Compound & Symmetry & experiment & Functional & Result \\
\hline
Pd & Fm3̄m, #225 & a = 3.89 Å (fcc) & GGA-PBE & lattice constant a 3.943 Å \\
CeAl₂ & Fd3̄m, #227 & a = 8.06 Å (C15 (Cu2Mg type), diffraction) & GGA-PBEsol & lattice constant a 7.868 Å \\
D024 TiPd₃ & P6₃/mmc, #194 & a = 5.48 Å (hexagonal) & GGA-PBEsol & lattice constant a 5.470 Å; lattice constant c 8.929 Å \\
AuBe5-type ZrNi5 & F-43m & a = 6.708 Å (powder, X-ray diffraction) & HSE06 & lattice constant a 6.686 Å \\
tetragonal TlInSe2 & I4/mcm & a = 8.075 Å & optB88-vdW & lattice constant a 8.148 Å; lattice constant c 6.953 Å \\
DyCuGe & P6₃mc, #186 & a = 4.231, c = 7.179 Å (polycrystal, 300 K, powder XRD) & BLYP & lattice constant a 4.302 Å; lattice constant c 7.527 Å \\
OsAl2 & I4/mmm & a = 3.162, c = 8.302 Å (MoSi2 type) & revTPSS & lattice constant a 3.151 Å; lattice constant c 8.313 Å \\
Cr₃B₄ & Immm, #71 & a = 2.949, b = 2.992 Å (powder, X-ray diffraction, on the paper's own axes) & r2SCAN+rVV10 & lattice constant a 2.923 Å; lattice constant b 2.982 Å; lattice constant c 12.864 Å \\
A15 V₃Ge & - & a = 4.769 Å (beta-W type (A15), X-ray diffraction) & BEEF-vdW & lattice constant a 4.766 Å \\
ordoñezite (ZnSb₂O₆) & - & a = 4.66, c = 9.24 Å (tetragonal) & vdW-DF-cx & lattice constant a 4.700 Å; lattice constant c 9.367 Å \\
B2 HfCo & Pm-3m & a = 3.164 Å (CsCl type) & PBE+D3 & lattice constant a 3.134 Å \\
LiBaF₃ & Pm3̄m, #221 & a = 3.996 Å (inverse cubic perovskite, X-ray powder diffraction) & revPBE & lattice constant a 4.099 Å \\
MgCu2-type YFe₂ & - & a = 7.356 Å (MgCu2 type) & GGA-PBEsol & lattice constant a 7.123 Å \\
Ba3Zr2S7 & P42/mnm & a = 7.056, c = 25.371 Å (153 K, diffraction) & PBE0 & lattice constant a 7.113 Å; lattice constant c 25.333 Å \\
orthorhombic perovskite CaZrO₃ & - & a = 4.02 Å (perovskite, pseudocubic cell, on the paper's own axes) & LDA & lattice constant a 5.698 Å; lattice constant b 7.894 Å; lattice constant c 5.493 Å \\
rock-salt HfC & Fm3̄m, #225 & a = 4.635 Å & BLYP & lattice constant a 4.700 Å \\